First-principles data

Q: What does PBEsol give for a Cd atom occupying a Li lattice site (Cd_Li) in LiFeP [#129] (12.5% Cd doping)?
A: The density of states within about 0.4 eV of the Fermi energy is 0.436 states/eV per atom.

Q: What does PBE give for the (101) surface of BaMn₂P₂ [#139] (7.3 Å thick film)?
A: The WF is 3.83 eV.

Q: What does HSE06@PBE give for PbBrI [R3m]?
A: The calculated direct gap Eg,dir is 3.089 eV.

Q: What does r2SCAN give for the (112̄0) surface of ordered AlP₀.₆As₀.₄ [#160] (7.9 Å thick film) (remark: doubtful: it includes the strain energy of another functional's geometry)?
A: The specific surface energy is 0.94 J/m².

Q: What does r2SCAN give for La₂Ni₃PdZn₃Ge₃ [#156]?
A: The calculated Eg is 0.00 eV.

Task: estimate the PBE result for ordered Ta₀.₅Nb₀.₅Ga₃ [#12].
Answer: lowest zone-centre optic mode frequency (negative when imaginary) 82.81 cm^-1

Q: What does PBEsol give for a Sb atom occupying a Si lattice site (Sb_Si) in B20 NiSi [#198] (site fraction 1/16)?
A: The unit-cell edge length a is 4.518 Å, the mean dopant-site bond length (CN = 7) is 2.571 Å and the volume change per atom is 3.419 %.

Q: What does PBE give for a neutral N vacancy (next to 4 Al and 2 Ga) in Al3GaN4 [Pm-3m] (32-atom cell)?
A: The calculated largest energy gap near the Fermi level is 1.747 eV and the calculated E_LUMO − E_HOMO is 0.000 eV.
In the lab, Al0.75Ga0.25N (alloy, wurtzite, P63mc) shows a band gap of 5.25 eV (film, 300 K, deep-UV photoluminescence).

Task: estimate the PBE result for KZn4AsO3 [P-6m2].
Answer: unit-cell edge length a 6.492 Å, c-axis length 4.217 Å, mass density 4.570 g/cm^3, mean nearest-neighbour (NN) spacing 2.122 Å and avg. distance from Zn to its 2 NNs 1.970 Å

Q: What does rev-vdW-DF2 give for an ultrathin sheet of SiMoN₂H₄ [#38] (1 ML)?
A: The cleaving energy is 0.23 J/m².

Q: What does revTPSS give for an ultrathin sheet of AlN?
A: The ionization potential (IP) is 5.36 eV.

Task: estimate the HSE06@PBE result for an ultrathin sheet of ReAg₂Cl₆ [#148] (layer count 2).
Answer: calculated Eg 2.47 eV

Q: What does PBE give for the (110) surface of WGeSi [#107] (11.5 Å thick film)?
A: The WF is 4.31 eV.

Task: estimate the PBE result for ordered Ge₀.₇Si₀.₃ [#160].
Answer: unit-cell edge length a 4.013 Å and c-axis length 49.05 Å

Q: What does HSE06 give for Mg₃P₂ [#164]?
A: The calculated direct gap Eg,dir is 2.611 eV.
In experiments on Mg3P2 (Ia-3), the band gap is 1.6 eV (approximate value).

Task: estimate the revPBE result for neutral antisite C on the N sublattice (C_N) in Nb₂CN [#164] (36-site supercell, all Δμ = 0 relative to the elemental phases) (remark: doubtful: it includes the strain energy of another functional's geometry).
Answer: defect formation enthalpy ΔHf 1.63 eV

Q: What does LDA give for ordered Si₀.₈₇₅Ge₀.₁₂₅ [#215]?
A: The polycrystalline shear modulus in the Voigt-Reuss-Hill approximation is 64.97 GPa, the VRH Young's modulus is 158.4 GPa, the enthalpy of mixing ΔH_mix with respect to pure Fd3̄m silicon and Fd3̄m germanium is 4.816 meV per atom, the Poisson's ratio νH in the Hill approximation is 0.219, the Vickers hardness HV from an empirical formula is 9.810 GPa and the polycrystalline longitudinal sound velocity is 8.005 km s⁻¹.

Q: What does PBEsol give for the (110) surface of B2 MgLi [#221] (19.4 Å thick film)?
A: The calculated Eg is 0.00 eV.

Q: What does PBE give for the (112̄0) surface of RhCo [#166] (5.3 Å thick film)?
A: The mean nearest-neighbour (NN) spacing is 2.482 Å, the separation of the film's two opposite outermost atomic planes is 3.912 Å and the minimum atomic pair distance r_min is 2.439 Å.

Q: What does PBE give for CdZnSeS [#24]?
A: The unit-cell edge length a is 5.794 Å, the unit-cell parameter b is 5.804 Å and the c-axis length is 11.75 Å.

Task: estimate the PBE result for the (001) surface of Ta₄C₅ [#87] (8.8 Å thick film).
Answer: WF 4.53 eV

Q: What does PBE give for a neutral Ge monovacancy (V_Ge) (site 1 of 2) in ordered Sn₀.₂₅Ge₀.₇₅O₂ [#65] (supercell of 24 atoms)?
A: The M_tot per cell is 3.969 μ_B and the maximum local spin moment is 0.479 μ_B.

Q: What does PBEsol give for a (101)-cut slab of ZnGa₂S₄ (film thickness ~9 Å, plane indexed on the ordered lattice, O replacing the outermost S atoms)?
A: The ionization potential (IP) is 6.51 eV.

Q: What does AM05 give for a Cd atom occupying an Au lattice site (Cd_Au) (5-fold site) in ThAu₂Al₂ [#67] (site fraction 1/12) (remark: doubtful: it includes the strain energy of another functional's geometry)?
A: The substitution energy E_sub is 1.59 eV.